Within MACE-MPA-0 (machine-learned potential), AuSn (space group Pm-3m, cubic) is found to have a formation enthalpy of -0.1 eV/atom. In experiments on AuSn (P63/mmc), the formation enthalpy is -30.51 kJ/mol, or -0.1581 eV/atom (273 K, liquid-metal solution calorimetry). Within optB86b-vdW, Ta2Pt (space group I4/mcm) is found to have a mean atomic volume of 18 Å3/atom. Within PBEsol, Ti2CSi (space group Pmc21) is found to have a formation enthalpy of -0.6 eV/atom. BaYAu2 (space group P4/mmm) was studied in HSE06 (remark: doubtful), where its density of states within about 0.2 eV of the Fermi energy equals 0.643 states/eV per atom. Within LDA, Ru₂CuAl₃ (space group Cmmm, orthorhombic) is found to have a lowest optical-branch frequency at the BZ center (negative for an imaginary mode) of 140.0 cm-1. Li₂PbGeTe₃Se (space group Cm, monoclinic) was studied in PBEsol, where its hole eff. mass (directional harmonic avg.) equals 0.418 m0, its Voigt–Reuss–Hill shear modulus equals 10.88 GPa, its polycrystalline Young's modulus (Hill) equals 27.71 GPa, its maximum zone-centre vibrational frequency of the computational cell equals 339.5 cm-1, its Poisson's ratio (Voigt–Reuss–Hill average) equals 0.274 and its aggregate compressional wave velocity VP equals 2.481 km/s. Within HSE06, CsHS₃ (space group P2₁, monoclinic) is found to have a theoretical minimum direct band gap of 3.124 eV, a Voigt–Reuss–Hill shear modulus of 4.12 GPa, a polycrystalline Young's modulus (Hill) of 10.45 GPa, a Poisson's ratio (Voigt–Reuss–Hill average) of 0.266, an aggregate compressional wave velocity VP of 2.244 km/s and a shear sound speed (polycrystalline) of 1.266 km/s. Within MN15-L, ordered Mg₀.₅Cd₀.₅SnP₂ (space group I-4, tetragonal) is found to have a hole eff. mass (directional harmonic avg.) of 0.346 m0. Nb2WAl (space group P4/mmm) was studied in PBEsol, where its density of states within about 0.4 eV of the Fermi energy equals 0.746 states/eV per atom and its maximum zone-centre vibrational frequency of the computational cell equals 326.5 cm-1. NbRhNi (space group P6₃/mmc, hexagonal) was studied in PET-OMat-S (machine-learned potential), where its c44 equals 47.02 GPa, its Poisson's ratio (Voigt–Reuss–Hill average) equals 0.379, its aggregate compressional wave velocity VP equals 5.476 km/s, its shear sound speed (polycrystalline) equals 2.416 km/s and its ΘD (elastic) equals 334.8 K. Ir2ZnGe (space group Fm-3m) was studied in rev-vdW-DF2, where its mean atomic volume equals 14 Å3/atom. BaSrYAsO₆ (space group F-43m, cubic) was studied in PBEsol, where its effective mass of electrons equals 0.52 m0. Within r²SCAN, Hf₂Nb₃V₃S₁₂ (space group P1, triclinic) is found to have a mean atomic volume of 20 Å3/atom. MgCd₂Hg₃Te₆ (space group P3m1, trigonal) was studied in PBEsol (remark: doubtful), where its κL along the c axis at 300 K equals 1.080 W/m-K. Within PET-OMAD-S (machine-learned potential), MgTaIrZn (space group F-43m, cubic) is found to have an aggregate compressional wave velocity VP of 4.454 km/s, a shear sound speed (polycrystalline) of 2.113 km/s and a ΘD (elastic) of 284.5 K. Within PBEsol, In₃BP₄ (space group P-4m2, tetragonal) is found to have a ΘD (elastic) of 336.9 K. Within PBEsol+DMFT, SrNiRuGe2 (space group I-4m2) is found to have a maximum PM-phase persistent d-shell moment of 0.052 μ_B, a max. d-shell μ_inst of 1.444 μ_B and a quasiparticle mass enhancement 1/Z of 1.124. Heusler MnCo₂Ge was studied in LAK, where its density of states within about 0.2 eV of the Fermi energy equals 0.360 states/eV per atom, its average Fermi velocity equals 5.252 10⁵ m/s, its degree of spin polarisation around EF equals 40.10 % and its largest on-site spin moment equals 3.297 μ_B. As measured, it has an ordered moment of 3.25 μB (for Mn, XMCD). Within r²SCAN, RhAsSe (space group P2₁3, cubic) ((111)-plane biaxial strain: +0.75%) is found to have a static dielectric constant of 23. KInRuH6 (space group P312) was studied in PBEsol, where its Voigt–Reuss–Hill shear modulus equals 11.39 GPa, its polycrystalline Young's modulus (Hill) equals 31.20 GPa, its c11 equals 102.7 GPa, its c12 equals 53.74 GPa and its c13 equals 10.74 GPa. Within HSEsol, In₄NAs₃ (space group Amm2, orthorhombic) ((001)-plane biaxial strain: -2.25%) is found to have a theoretical bandgap of 0.0 eV. Pd₃In (space group Pm-3m, cubic) was studied in sX-LDA, where its mean atomic volume equals 15 Å3/atom. Within PBEsol+U, SrIrO₆I (space group P312, trigonal) (remark: without LO-TO splitting) is found to have a highest optical phonon frequency at Γ of 667 cm-1. Within r²SCAN, ordered KNa₀.₅Li₀.₅S₀.₅Se₀.₅ (space group Pmm2, orthorhombic) ((100)-plane biaxial strain: -1%) is found to have an E_strained − E_unstrained of 0.851 meV/atom and a ⟨σ∥⟩ (tension positive) of -0.551 GPa. Within r2SCAN+D3(BJ), titanium disulfide (space group R-3m, rhombohedral) is found to have a mean atomic volume of 20 Å3/atom. In experiments on TiS2 (C2/m), the volume is 39.12 Å³/atom (diffraction). Within r²SCAN, chalcopyrite ZnSiP2 (space group I-42d) (+1.6% uniaxial strain along [100]) is found to have a theoretical minimum direct band gap of 1.501 eV. In experiments on unstrained ZnSiP2 (I-42d), the smallest direct gap is 2.96 eV (300 K, electroreflectance). wurtzite boron phosphide ((10-10)-plane biaxial strain: +0.5%) was studied in r2SCAN+D3(BJ), where its mean atomic volume equals 12 Å3/atom. As measured, unstrained BP (F-43m) has a volume of 11.77 Å³/atom (diffraction). Within r²SCAN, ordered Mg₀.₂₅Zn₀.₂₅Hg₀.₅S (space group I-42m, tetragonal) is found to have a lowest optical-branch frequency at the BZ center (negative for an imaginary mode) of 34.35 cm-1. ordered In₀.₅Al₀.₅GaSe₃ (space group Cm, monoclinic) was studied in PBEsol, where its formation enthalpy equals -0.6 eV/atom. platinum (space group I4/mmm, tetragonal) was studied in PBEsol, where its mean atomic volume equals 15 Å3/atom. When Pt (Fm-3m) is measured, the volume is 15.09 Å³/atom (diffraction). Within PBEsol, NiAs-type barium oxide (space group P6₃/mmc, hexagonal) is found to have a static dielectric constant of 27. Experimentally, BaO (cubic) has a static permittivity of 34 (at 1 MHz). Within BLYP+SOC, Sr₂RuAlO₆ (space group Fm-3m, cubic) (remark: not the ground state) is found to have a theoretical bandgap of 0.0 eV.